First-principles data

SnPbSeTe (space group I-4m2) by PBEsol -> calculated E_gap 0.0 eV
cristobalite-like GeSe2 (space group I-42d) by B3PW91 -> calculated E_gap 2.9 eV; vs expt.: GeSe2 (P21/c): band gap = 2.74 eV (at an unstated temperature)
V₂FeGaN (space group P4/mmm) by PBEsol -> calculated E_gap 0.0 eV
Cu3Au-type PdCu₃, -0.75% uniaxial strain parallel to [110] by WC -> calculated E_gap 0.0 eV; vs expt.: unstrained PdCu3 (Fm-3m): band gap = 0 eV (a metal, no gap)
tellurium (space group P4₁) by rev-vdW-DF2 -> calculated E_gap 0.2 eV; vs expt.: Te (P3121): band gap = 0.33 eV (0 K)
RbCuMnTe₂ (space group I4̄m2), -1.2% uniaxial strain parallel to [001] by HSE06 -> calculated E_gap 1.8 eV
C6H4N2O4 (space group P21/c) by HSE06+D3 -> calculated E_gap 3.6 eV
C₂₄H₁₆ (space group P2₁), at 8 GPa by r2SCAN+D3(BJ) (remark: doubtful: the cell isn't fully relaxed) -> calculated E_gap 0.3 eV; vs expt.: C24H16 (P21): optical gap = 2.21 eV (film, UV-vis absorption onset)
AgBiOSe (space group P4/nmm) by HSE12 -> calculated E_gap 1.3 eV; vs expt.: band gap = 0.96 eV (powder, optical characterization)
CdPbF₆ (space group R3̄) by r2SCAN -> calculated E_gap 2.3 eV
Pt₈Al (space group I4/mmm) by LDA (VWN) -> calculated E_gap 0.0 eV
Ta₂Co₂AlAs (space group Fdd2) by HSE06 -> calculated E_gap 1.3 eV
Mg₄RhPd₂Ag (space group R3̄m), +3% equibiaxial strain in (0001), other strain components zero by r2SCAN -> calculated E_gap 0.0 eV
ordered Nb₀.₅Ta₀.₅VC₂ (space group C2/m) by PBEsol -> calculated E_gap 0.0 eV
FeB2 (space group Pmmn) by vdW-DF -> calculated E_gap 0.0 eV
fcc argon (space group Fm3̄m) by rVV10 -> calculated E_gap 8.3 eV; vs expt.: band gap = 14.2 eV (fcc)